First-principles data

[DFT (PBEsol)] CsSrH₃ (Pm-3m), uniaxial [001] strain of +2% (remark: without LO-TO splitting): highest-frequency Γ mode without LO–TO splitting = 1071 cm⁻¹
[r2SCAN meta-GGA] Al₄CO₄ (Cmc2₁), uniaxial [001] strain of +1%: calculated minimum direct band gap = 4.464 eV
[r2SCAN+D3(BJ)] CdAl₂SnO₆ (P-3m1): mean atomic volume = 12 Å3/atom
[MACE-MPA-0 (machine-learned potential)] YV₂Co₂ (I4/mmm) (remark: doubtful: it relaxed to a cell whose proportions differ from the given one's by over 8%): incompressibility = 80 GPa
[DFT (PBEsol)] Ta5Sn (Cmmm): heat of formation = 0.0 eV per atom
[r2SCAN meta-GGA] CdHg5Te6 (P3m1): mean atomic volume = 36 Å3/atom
[r2SCAN+D3(BJ)] C₂H₂N₂S₂ (Pbca), external pressure of 3 GPa: mean atomic volume = 12 Å3/atom [experimental value: C2H2N2S2 (Pbca) at ambient pressure: volume = 14.53 Å³/atom (296 K, diffraction)]
[DSH] Cu₂AlBS₄ (P1): absorption edge at α = 10 μm⁻¹ = 3.257 eV, R(589 nm) = 22.42 %, index of refraction at 589 nm = 2.799, k (589 nm) = 0.010, index of refraction at 193 nm = 2.641, k (193 nm) = 1.398